Calculated properties

[r2SCAN meta-GGA] tetragonal Ta5W4Zn(101) surface (P4/mmm, tetragonal), 6.3 Å thick: near-Fermi-level density of states (DOS, window half-width ≈ 0.2 eV) = 0.837 states/eV per atom
[DFT (PBEsol)] monoclinic ZrTa8Nb2(001) surface (C2/m, monoclinic), 14.3 Å thick: near-Fermi-level density of states (DOS, window half-width ≈ 0.2 eV) = 1.234 states/eV per atom
[DFT (PBEsol)] Ca3PdIn3Sn2 (P-62m), (10-10) surface, 19.6 Å film (remark: doubtful): near-Fermi-level density of states (DOS, window half-width ≈ 0.2 eV) = 0.456 states/eV per atom
[DFT-LDA] Ru4Ni3 (C2/m), (100) surface, 8.5 Å film: near-Fermi-level density of states (DOS, window half-width ≈ 0.2 eV) = 1.440 states/eV per atom
[DFT (PBEsol)] orthorhombic Sb4Se3Te3(100) surface (Immm, orthorhombic), 8.5 Å thick (remark: doubtful): near-Fermi-level density of states (DOS, window half-width ≈ 0.2 eV) = 0.347 states/eV per atom
[HSE06 hybrid DFT] Mg2Pd3Sn (P-3m1), (11-20) surface, 11.3 Å film: near-Fermi-level density of states (DOS, window half-width ≈ 0.2 eV) = 0.314 states/eV per atom
[r2SCAN+rVV10] Sn2Se3 (P-3m1): near-Fermi-level density of states (DOS, window half-width ≈ 0.2 eV) = 0.345 states/eV per atom
[DFT (PBEsol)] tetragonal CuGaAl(100) surface (P4/nmm, tetragonal), 16.3 Å thick: near-Fermi-level density of states (DOS, window half-width ≈ 0.2 eV) = 0.344 states/eV per atom
[HSE06 hybrid DFT] RhPt2, (001)-oriented slab, around 12 Å in thickness: near-Fermi-level density of states (DOS, window half-width ≈ 0.2 eV) = 1.270 states/eV per atom
[HSE06 hybrid DFT] tetragonal PrMnSi (P4/nmm, tetragonal): near-Fermi-level density of states (DOS, window half-width ≈ 0.2 eV) = 0.793 states/eV per atom, spin polarization near E_F = 36.68 %, maximum local spin moment = 2.487 μB; vs experiment: PrMnSi (Pmmn): ordered moment 2.86 μB (for Mn, 2 K, neutron powder diffraction)
[HSE06 hybrid DFT] tetragonal Zr2AuAg (P4/mmm, tetragonal): near-Fermi-level density of states (DOS, window half-width ≈ 0.2 eV) = 0.932 states/eV per atom, mean Fermi velocity ⟨v_F⟩ = 5.362 10⁵ m/s
[HSE06 hybrid DFT] Hf2ZnIn, (110) film, about 8 Å thick, with Mg for the outermost In: near-Fermi-level density of states (DOS, window half-width ≈ 0.2 eV) = 0.671 states/eV per atom